compound, symmetry, system, theory, remark, result, experimental value
Cs₂Ge₂Br₃I₃, Cm, -, GGA-PBEsol, -, length of lattice vector a 8.133 Å; lattice parameter b 8.079 Å; c 11.41 Å; density ρ 4.569 g/cm3; average nearest-neighbor distance 2.926 Å; conventional unit cell angle β 90.60 deg, -
Ba₂Mn₃As₂O₂, I4̄m2, -1% uniaxial strain along [110], GGA-PBE, -, magnetic moment 0.45 μ_B/atom, -
InGaCuO4, R3m, -, GGA-PBEsol, -, D(E) averaged from about 0.2 eV below to about 0.2 eV above EF 0.334 states/eV per atom; spin polarization near the Fermi level -84.08 %; maximum site-projected spin moment 0.594 μB, -
Li₂BiNbO₆, R3, "-1.5% biaxial strain in the (0001) plane, other dimensions held", PBE0@PBE, -, calculated band gap 3.93 eV, -
Al₅N₂Sb₂As, C2, -, GGA-PBEsol, -, density ρ 4.350 g/cm3; average nearest-neighbor distance 2.123 Å; length of lattice vector a 11.71 Å; lattice parameter b 5.200 Å; c 8.364 Å; conventional unit cell angle β 133.8 deg, -
Ba₂TiRuO₆, P4/mmm, -1.5% biaxial strain in the (001) plane, GGA-PBE, -, volume per atom 12.8 Å³/atom, -
Mo₃Ag, P2/m, +3% uniaxial strain along [100], RPBE, -, "D(E) averaged from about 0.2 eV below to about 0.2 eV above EF 0.785 states/eV per atom; E_strain 5.396 meV per atom; σ (uniaxial, tension positive) 3.221 GPa", -
Ca6SnBiN2, Fm-3m, -, r²SCAN, -, D(E) averaged from about 0.2 eV below to about 0.2 eV above EF 0.440 states/eV per atom, -
Pb₂SnTiO₆, I4/m, "+2% biaxial strain in the (100) plane, other dimensions held", GGA-PBE, doubtful, E_strain 10.70 meV per atom, -
MnFe2Pd2Ni7, Pmm2, -1.6% uniaxial strain along [010], GGA-PBE, -, volume per atom 12.0 Å³/atom, -
Pb₂WTeO₈, I4̄, -, LAK, -, mh* (harmonic average over directions) 1.644 m_0, -
CoNi₃Ge₂Si₂, Pm, -1.2% biaxial strain in the (001) plane, SevenNet-0 (machine-learned potential), -, volume per atom 12.7 Å³/atom, -
Na₂La₂Ti₃O₁₀, I4/mmm, -, r²SCAN, -, effective mass of electrons 0.62 m_0, -
MnPd₂, Pnma, +1% uniaxial strain along [001], GGA-PBE, -, D(E) averaged from about 0.4 eV below to about 0.4 eV above EF 0.482 states/eV per atom; maximum site-projected spin moment 3.782 μB, "unstrained MnPd2 (orthorhombic, Pnma): ordered moment 4 μB (powder, for Mn, sample with 32 at% Mn, neutron diffraction)"
Cd₂AsF, R3̄m, at 10 GPa, GGA-PBEsol, -, volume per atom 15.6 Å³/atom, -
In₃PAsSb, Cm, -, PBE+D3(BJ), -, volume per atom 29.3 Å³/atom, -
AgCuAl, P3m1, -1.2% uniaxial strain along [0001], GGA-PBEsol, -, length of lattice vector a 2.820 Å; c 6.331 Å; density ρ 7.553 g/cm3; average nearest-neighbor distance 2.590 Å; shortest center-to-vertex distance in the Al coordination polyhedron 2.530 Å; longest Al–X distance (X = first-shell neighbor) 2.820 Å, -
TiSiO₄, I4₁md, -1.5% biaxial strain in the (100) plane, MACE-MPA-0 (machine-learned potential), -, E_strain 8.802 meV per atom; ⟨σ∥⟩ (tension positive) -10.41 GPa, -
ZrTiN2, P4/mmm, -, DFT-LDA, doubtful: it includes the strain energy of another functional's geometry, E − E(C2/m) 27.68 meV per atom, -
IrAl₃, R3̄m, -1.6% uniaxial strain along [1-100], vdW-DF-cx, doubtful, Fermi velocity averaged over the Fermi surface 6.344 10⁵ m/s, -
HfMoN₂, P6̄m2, -, GGA-PBE, -, lowest q = 0 optical phonon frequency ν_opt (minus sign if imaginary) 83.12 cm-1, -
Li₂PTaO₆, R3, -, MACE-MPA-0+D3(BJ) (machine-learned potential), -, bulk modulus 96 GPa, -
Cr₃InN, Pm3̄m, -, MACE-MPA-0 (machine-learned potential), without LO-TO splitting, highest optical phonon frequency at Γ 290 cm-1, -
2H-CuAlO2, P63/mmc, "+2.4% biaxial strain in the (0001) plane, other dimensions held", GGA-PBEsol, -, E_strain 12.06 meV per atom; ⟨σ∥⟩ (tension positive) 8.099 GPa, -
HfMoO₅, C2/m, -1.6% uniaxial strain along [100], GGA-PBEsol, -, lowest q = 0 optical phonon frequency ν_opt (minus sign if imaginary) 45.33 cm-1, -
SrFCl, P4/nmm, on the lattice of BaFCl, GGA-PBE, doubtful, mh* (harmonic average over directions) 2.444 m_0, -
Mg₂LuCo₉, P6₃/mmc, -, GGA-PBE, -, volume per atom 13.3 Å³/atom, -
Al4NPAs2, R3m, -, r²SCAN, -, volume per atom 18.9 Å³/atom, -
Li₃Ag₃Sn₂, R3m, -1% uniaxial strain along [1-100], GGA-PBE, -, volume per atom 18.3 Å³/atom, -
Sn₂Ge₃Se₅, C2/m, "+2% biaxial strain in the (001) plane, other dimensions held", PET-OMAD-S (machine-learned potential), -, E_strain 8.289 meV per atom; ⟨σ∥⟩ (tension positive) 2.664 GPa, -
Na₂LiS₃, Amm2, -, PET-OMat-S+D3(BJ) (machine-learned potential), -, volume per atom 19.6 Å³/atom, -
cubic perovskite LaAlO₃, -, -3% uniaxial strain along [110], r2SCAN+D3(BJ), -, volume per atom 10.6 Å³/atom, unstrained LaAlO3 (Pm-3m): volume 11.08 Å³/atom (diffraction)